First-principles data

We ran MACE-MPA-0 (machine-learned potential) on Ti2Ni2In [P4/mbm] and found that its atomic volume is 15.1 A^3/atom.
When TaTi [P4/nmm] (ε_biax = -1.5% in the (100) plane) is calculated with EAM (force field), the atomic volume is 17.8 A^3/atom.
We ran r²SCAN+D3(BJ) on C16H4F10N4 [P-1] and found that its atomic volume is 10.6 A^3/atom. Measurements on it find a volume of 10.82 Å³/atom (100 K, diffraction).
We ran DFT-r2SCAN on LaScAl2O6 [P4/mmm] (under 9 GPa pressure) and found that its atomic volume is 9.8 A^3/atom.
We ran rVV10 on C20H12F2N4O4 [C2/c] (ε_biax = +1.5% in the (100) plane) and found that its atomic volume is 10.0 A^3/atom.
When Sc2InGaO6 [R3] (uniaxially strained by +1.5% along [11-20]) is calculated with DFT-PBEsol, the atomic volume is 11.5 A^3/atom.
We ran DFT-PBEsol on Co7Sn [Fm-3m] (uniaxially strained by +0.8% along [110]) and found that its atomic volume is 11.5 A^3/atom.
When CuGaCl4 [I-4] is calculated with DFT-r2SCAN, the atomic volume is 25.0 A^3/atom. Experimentally, CuGaCl4 (P-42c) has a volume of 24.90 Å³/atom (288 K, diffraction).
We ran MS-B86bl on Sr3Ca3As4N2 [P-62m] and found that its atomic volume is 25.5 A^3/atom.
We ran DFT-r2SCAN on WV4 [I4/m] (ε_biax = +1% in the (001) plane) and found that its atomic volume is 14.0 A^3/atom.
We ran DFT-r2SCAN on B2 FeSi (ε_biax = +1% in the (111) plane) and found that its atomic volume is 10.2 A^3/atom.
When K3SbO4 [Imm2] is calculated with SevenNet-l3i5+D3(BJ) (machine-learned potential), the atomic volume is 22.0 A^3/atom.
When C3H7PO2 [P-1] (under 2 GPa pressure) is calculated with HSE06+D3, the atomic volume is 9.0 A^3/atom.
We ran PET-OMAD-S (machine-learned potential) on Sc3Rh2Pt [P4/mmm] (-3% biaxial strain in the (001) plane) and found that its atomic volume is 16.2 A^3/atom.
When La2CoFeSi4 [Amm2] is calculated with DFT-r2SCAN, the atomic volume is 17.9 A^3/atom.
We ran DFT-PBEsol on Mn3FeB3C [Pm] (ε_biax = +0.8% in the (001) plane) and found that its atomic volume is 7.9 A^3/atom.